First-principles data

| Compound | Space group | System | Method | Result | expt. |
|---|---|---|---|---|---|
| Cu2MgPtO4 | Cmmm | - | r2SCAN+U | density ρ 7.39 g/cm³ | - |
| SrPb3Se4 | Pm-3m, No. 221 | - | HSE06 | computed E_g 0.84 eV | - |
| Sc2TiB4S | P-6m2, No. 187 | - | r²SCAN | E_form -1.19 eV/atom | - |
| Mg2Hg2Te3I2 | I-4m2, No. 119 | - | r2SCAN+rVV10 | computed E_g 1.13 eV | - |
| CsCu3O2 | P-3m1, No. 164 | temperature: 300 | r2SCAN+U | largest principal value of the r2SCAN+U BTE lattice thermal conductivity tensor at 300 K 1.65 W/mK; average κ_L at 300 K without isotope scattering (r2SCAN+U, phonon BTE) 1.28 W/mK; relative weight of four-phonon processes in the scattering of heat-conducting phonons at 300 K (r2SCAN+U Boltzmann transport) 19.1 %; thermal-conductivity-weighted median phonon mean free path Λ_50 at 300 K (Boltzmann transport, r2SCAN with Hubbard U) 3.2 nm; κ_L along a at 300 K (BTE, r2SCAN+U) 1.65 W/mK; lattice thermal conductivity along the b axis at 300 K (BTE, r2SCAN+U) 1.65 W/mK | - |
| FeCoB2 | Pmmn, No. 59 | - | r2SCAN, quasi-harmonic to first order | r²SCAN orientation-averaged coefficient of linear thermal expansion at 300 K 7.4 ppm/K; r2SCAN average linear TEC in the range 300–1000 K 9.0 ppm/K; mode-averaged Grüneisen parameter at 300 K calculated with the r²SCAN functional 1.47; isochoric temperature derivative of pressure at 300 K from r2SCAN 5.64 MPa/K | - |
| MgZn7Se8 | F-43m, No. 216 | (110) surface | r²SCAN | surface energy 0.43 J/m^2 | - |
| Sc5Zr2TiN8 | I4/mmm, No. 139 | - | r²SCAN | net magnetic moment μ 0.00 μB/atom | - |
| Mg2HfZr3N6 | P6_3/mmc, No. 194 | - | r²SCAN | spectral bandwidth of optical hyperbolicity 0.03 eV; chroma √(a*² + b*²) 40; L* value 73; a* (+ red, − green) 0.00; b* 40; flat-surface solar absorptance 60 % | - |
| Cu3ZnTe4 | I-42m, No. 121 | - | r2SCAN+rVV10 | net magnetic moment μ 0.00 μB/atom | - |
| Sc2TlC | P63/mmc | - | r²SCAN | shear elastic modulus 59 GPa; Young's modulus E 146 GPa | - |
| CsSbTe | P2_1/m, No. 11 | - | PBEsol | average volume per atom 43.2 Å3/atom | - |
| In3SnO6 | P-1 | - | r2SCAN+rVV10 | shear elastic modulus 53 GPa; Young's modulus E 143 GPa | - |
| ZnGa2GeN4 | I-42m, No. 121 | temperature: 300 | Boltzmann equation in PET-MAD, on a structure that the potential relaxed and DFT didn't | relative coherence contribution to the lattice thermal conductivity at 300 K (BTE, machine-learned potential) 0.29 %; fractional four-phonon scattering rate Γ_4/Γ_tot of heat-carrying phonons at 300 K from the Boltzmann transport equation (BTE) using an ML interatomic potential 3.5 %; phonon mean free path at which the normalized cumulative κ_L reaches 0.5 (BTE with an MLFF, T = 300 K) 323.5 nm; BTE-calculated a-axis lattice thermal conductivity κ_L at T = 300 K using a machine learning potential (MLP) 89.71 W/mK; lattice thermal conductivity κ_b at 300 K from BTE calculations with an ML potential 89.71 W/mK; c-axis phonon thermal conductivity κ_ph at T = 300 K (Boltzmann transport equation, MLFF) 89.75 W/mK | - |
| 6H-SiC | P63mc | - | derived from AMSET without the carriers' screening of phonons (r2SCAN's bands fitted to HSE06's, with spin-orbit coupling), and from the phonons' Boltzmann equation (r2SCAN) | p-type zT_max at 900 K with κ_lat extrapolated from 300 K 0.020 | - |
| La2YWO3N3 | P2_1, No. 4 | - | HSE06, on the structure from r2SCAN | optical dielectric constant ε_∞ calculated with HSE06 5.77 | - |
| NaAsSeS | Pm, No. 6 | - | r2SCAN+rVV10 | E_form -0.69 eV/atom | - |
| Sr3Ta2O8 | I41/a | temperature: 300 | r²SCAN | four-phonon scattering fraction for heat-carrying modes at 300 K from the Boltzmann transport equation with r2SCAN 4.7 %; r2SCAN BTE mean free path Λ_50 at 50% thermal conductivity accumulation at 300 K 25.0 nm | - |
| CaBi2Te4 | R-3m, No. 166 | - | r2SCAN+rVV10 | static dielectric constant 36.6 | - |
| LiTaSe2 | R3m, No. 160 | - | r2SCAN+rVV10 | density ρ 8.07 g/cm³; decomposition energy ΔE_d (compound minus competing phases) 17 meV/atom; atomisation energy per atom 4.98 eV/atom | - |
| zinc-blende GaP | F-43m | - | HSE06+D3 | computed lowest direct bandgap 3.03 eV; computed band gap with SOC 2.18 eV; density ρ 4.23 g/cm³; decomposition energy ΔE_d (compound minus competing phases) -406 meV/atom | smallest direct gap 2.78 eV (E0 end point of the alloy series), band gap 2.26 eV (cubic, 300 K), density 4.14 g/cm³ (zincblende, 300 K) |
| SrCaZnP2 | Cmc2_1, No. 36 | - | r²SCAN | shear elastic modulus 30 GPa; Young's modulus E 73 GPa | - |
| CaGdTiTaO7 | Imma, No. 74 | (101) surface | r²SCAN | surface energy 1.30 J/m^2 | - |
| GeB5As4 | I-4, No. 82 | spin-orbit: if heavy | phonons alone in r2SCAN, at 300 K | ρ_ph(300 K) 15.53 μΩ cm; electron MFP at 300 K (r²SCAN, incl. SOC correction if any) 14.2 nm | - |
| Ti4MoN4 | I4/m | - | r²SCAN | average volume per atom 10.4 Å3/atom | - |
| Mo3C2 | Pnnm, No. 58 | - | r²SCAN | shear elastic modulus 175 GPa; Young's modulus E 442 GPa | - |
| ZnHfTaN3 | R3m | - | r2SCAN+rVV10 | E_form -1.25 eV/atom | - |
| NaC6 | P6/mmm, No. 191 | (0001) surface | r²SCAN | surface energy 0.16 J/m^2 | - |
| Mg24Bi8N7 | Pm-3m, No. 221 | - | r²SCAN | shear elastic modulus 46 GPa; Young's modulus E 114 GPa | - |
| CuAs2 | P2_1/c, No. 14 | - | HSE06 | computed E_g 1.14 eV | - |
| SmAlO3 | Pnma, No. 62 | temperature: 300 | Boltzmann equation in PET-OMat, on a structure that the potential relaxed and DFT didn't | orientationally averaged κ_ph at T = 300 K from the BTE with MLIP force constants 8.22 W/mK; κ_L along the highest-κ_L direction (BTE, MLIP, 300 K) 9.43 W/mK; lattice thermal conductivity along the least conductive direction at 300 K (BTE, machine-learned potential) 7.12 W/mK; κ_L anisotropy (max/min) at 300 K from the phonon BTE with an ML potential 1.33; mean lattice contribution to the thermal conductivity at 300 K with all elements monoisotopic (Boltzmann equation, machine-learnt potential) 8.32 W/mK; mean frequency-normalised phonon linewidth at 300 K from MLIP-based Boltzmann transport 2.04 % | - |
| MgP4Te | P2_1, No. 4 | - | r2SCAN+rVV10 | computed Kane parameter E_p for the transition across the lowest direct bandgap 1.02 eV | - |